DFT results

DFT-LDA run on CdSnCl₄ [C2/m, #12] finished: average volume per atom = 25.2 Å^3/atom
PBE+U run on PbVB₃O₇ [Cmme, #67] finished: ΔHf = -2.59 eV per atom
SevenNet-l3i5 (machine-learned potential) run on Ba₃HfZr₂O₉ [Cmmm, #65] (remark: without LO-TO splitting) finished: maximum zone-center phonon frequency (no LO-TO splitting) = 735 cm-1
GGA-PBE run on Ta₂MoN₃ [P6̄, #174] finished: density of electronic states g(E) within roughly 0.2 eV on either side of the Fermi level = 0.438 states/eV per atom
GGA-PBE run on delta2-MoN, uniaxially strained by -4.5% along [0001], zero transverse strain finished: mean nearest-neighbor separation = 2.136 Å, shortest N–X distance (X in the first shell) = 2.136 Å, longest N bond length in the first coordination shell = 2.136 Å
PET-OMat-S (machine-learned potential) run on VTaO₄ [Cmc2₁, #36], 5 GPa finished: average volume per atom = 11.6 Å^3/atom
GGA-PBEsol run on Zr₃O [R32, #155], [0001], [11̄00] shear strain component = +2.25% finished: calculated bandgap energy = 0.00 eV
PBE+D3(BJ) run on MoSSe [P6₃mc, #186], +2.25% (0001) biaxial strain (remark: without LO-TO splitting) finished: maximum zone-center phonon frequency (no LO-TO splitting) = 428 cm-1; vs experimental value: MoSSe (Janus 2H-type monolayer, P3m1): highest zone-centre phonon 441 cm⁻¹ (monolayer, 298 K, Raman)
DFT-LDA run on ZrTiSn₂Te₈ [P2/m, #10] finished: density of electronic states g(E) within roughly 0.4 eV on either side of the Fermi level = 0.568 states/eV per atom
PET-OMAD-S (machine-learned potential) run on Si₄Ge₃C [P4̄3m, #215] finished: average volume per atom = 17.9 Å^3/atom
GGA-PBEsol run on Mg₂Co₃Pt₃C₂ [P4̄m2, #115] finished: net spin moment = 0.30 μB per atom
PET-OMat-S+D3(BJ) (machine-learned potential) run on TaVMo2O11 [R3m] finished: lowest ω_opt(Γ) (< 0 if imaginary) = 28.40 cm-1
GGA-PBEsol run on BaPbBr₆ [R3̄m, #166] (remark: doubtful: the cell is unstable against strain in DFT) finished: C11 = 8.98 GPa, C12 = 15.32 GPa, C13 = 23.99 GPa, C33 = 62.69 GPa, C44 = 10.91 GPa
AM05 run on Ni₃TeO₆ [R3, #146] (remark: not the ground state) finished: net spin moment = 0.60 μB per atom
GGA-PBEsol run on NiCu [Cmmm, #65] finished: mass density = 9.353 g cm⁻³, mean nearest-neighbor separation = 2.420 Å, cell parameter a = 2.582 Å, cell parameter along the b axis = 4.093 Å, c = 4.106 Å, minimum distance from Ni to any other atom = 2.420 Å
GGA-PBEsol run on W₂MoS₃Se₃, two-dimensional (2D) nanosheet, uniaxially strained in-plane by +3.6%, normal to a shortest lattice vector, remaining dimensions unchanged (remark: doubtful) finished: E_vac − E_CBM = 3.92 eV